According to DFT (r2SCAN), LuMg2RuO6 (lutetium magnesium ruthenium oxide) (#1) has a largest atomic moment of 1.58 μB, a magnetisation of 0.00 T and a lead of parallel spins over the best other order of -16.8 meV per magnetic atom. At the r2SCAN+rVV10 level, RbCoTe2 (rubidium cobalt telluride) (#2) shows a largest atomic moment of 2.17 μB, a magnetisation of 0.00 T and a lead of parallel spins over the best other order of -158 meV per magnetic atom. At the hybrid DFT (HSE06) level, NaMnAs (sodium manganese arsenide) (#129) shows a largest atomic moment of 4.25 μB and a magnetisation of 0.00 T. When it is measured, the ordered moment is 4.01 μB (powder, for Mn, 14 K, neutron diffraction). According to hybrid DFT (HSE06), Eu2SiN3H (#71) has a largest atomic moment of 5.95 μB, a magnetisation of 0.00 T and a lead of parallel spins over the best other order of -2 meV per magnetic atom. At the r2SCAN+U level, Rb4ScCr2F12 (rubidium scandium chromium fluoride) (#74) shows a largest atomic moment of 3.10 μB, a magnetisation of 0.00 T and a lead of parallel spins over the best other order of -5 meV per magnetic atom. At the r2SCAN+rVV10 level, CrVO3 (R-3) shows a largest atomic moment of 2.35 μB, a magnetisation of 0.00 T and a lead of parallel spins over the best other order of -48 meV per magnetic atom. At the DFT (r2SCAN) level, KMn2FeS4 (P2/c) shows a largest atomic moment of 3.88 μB, a magnetisation of 0.00 T and a lead of parallel spins over the best other order of -471 meV per magnetic atom. At the DFT (r2SCAN) level, Y2FeAl4Ge2 (yttrium iron aluminum germanide) (#139) shows a largest atomic moment of 1.18 μB, a magnetisation of 0.00 T, a size of the spin polarisation at Fermi level of 0.0 % and a lead of parallel spins over the best other order of -48 meV per magnetic atom. According to DFT (PBEsol), MnTeO3 (manganese(II) tellurite) (#62) has a largest atomic moment of 3.97 μB, a magnetisation of 0.00 T and a lead of parallel spins over the best other order of -81 meV per magnetic atom. According to DFT (PBE), CoOsO4 (F-43m) has a largest atomic moment of 1.72 μB, a magnetisation of 0.08 T, a size of the spin polarisation at Fermi level of 100 % and a lead of parallel spins over the best other order of 29 meV per magnetic atom. According to DFT (r2SCAN), PtGeF6 (#148) has a largest atomic moment of 1.39 μB, a magnetisation of 0.00 T and a lead of parallel spins over the best other order of -4 meV per magnetic atom. According to r2SCAN+rVV10, Na2MnGeO4 (#7) has a largest atomic moment of 3.96 μB, a magnetisation of 0.00 T and a lead of parallel spins over the best other order of -2 meV per magnetic atom. According to DFT (LDA), CeIr2Ge2 (cerium iridium germanide) (#129) (remark: the magnetic order is undecided) has a largest atomic moment of 0.35 μB, a magnetisation of 0.00 T, a size of the spin polarisation at Fermi level of 0.0 % and a lead of parallel spins over the best other order of -2 meV per magnetic atom. According to DFT (r2SCAN), intermetallic EuNiIr (#91) has a largest atomic moment of 6.70 μB, a magnetisation of 1.52 T, a size of the spin polarisation at Fermi level of 62 % and a lead of parallel spins over the best other order of 48 meV per magnetic atom. At the r2SCAN+rVV10 level, tetragonal potassium trifluorochromate(II) shows a largest atomic moment of 3.08 μB, a magnetisation of 0.00 T and a lead of parallel spins over the best other order of -5.1 meV per magnetic atom. Measurements on KCrF3 (monoclinic perovskite (I112/m), C2/m) find an ordered moment of 3.34 μB (for Cr, 10 K, neutron powder diffraction). At the DFT (PBE) level, ScMn6Ge6 (P6/mmm) shows a largest atomic moment of 2.03 μB, a magnetisation of 0.00 T, a size of the spin polarisation at Fermi level of 0.0 % and a lead of parallel spins over the best other order of -5 meV per magnetic atom. As measured, ScMn6Ge6 (P6/mmm) has an ordered moment of 2.12 μB (for Mn, 1.5 K, neutron powder diffraction). At the r2SCAN+U level, Ti2VF9 (titanium vanadium fluoride) (#10) shows a largest atomic moment of 1.62 μB, a magnetisation of 0.00 T and a lead of parallel spins over the best other order of -10 meV per magnetic atom. At the DFT (r2SCAN) level, Ba2GdBiO6 (R-3) (remark: the magnetic order is undecided) shows a largest atomic moment of 6.83 μB, a magnetisation of 0.00 T and a lead of parallel spins over the best other order of 0.0 meV per magnetic atom. According to DFT (r2SCAN), Cs2LiMnH6 (P-3m1) (remark: the magnetic order is undecided) has a largest atomic moment of 1.59 μB, a magnetisation of 0.00 T and a lead of parallel spins over the best other order of 0.0 meV per magnetic atom. According to r2SCAN+U, FePO4·H2O (#15) has a largest atomic moment of 3.99 μB, a magnetisation of 0.00 T and a lead of parallel spins over the best other order of -22 meV per magnetic atom. At the hybrid DFT (HSE06) level, FeRe2O8 (C2/m) shows a largest atomic moment of 3.49 μB and a magnetisation of 0.00 T. At the DFT (r2SCAN) level, intermetallic MnPdGa4 (#131) shows a largest atomic moment of 2.67 μB, a magnetisation of 0.00 T, a size of the spin polarisation at Fermi level of 0.0 % and a lead of parallel spins over the best other order of -207 meV per magnetic atom. According to r2SCAN+rVV10, CaCu3O4 (Cmmm) has a largest atomic moment of 0.57 μB and a magnetisation of 0.00 T. According to DFT (PBE), Heusler Co2MnGa has a largest atomic moment of 2.66 μB, a magnetisation of 1.03 T, a size of the spin polarisation at Fermi level of 70 % and a lead of parallel spins over the best other order of 77 meV per magnetic atom. When it is measured, the ordered moment is 3 μB (L21, for Mn) and the saturation moment per atom is 1.01 μB (cubic Heusler).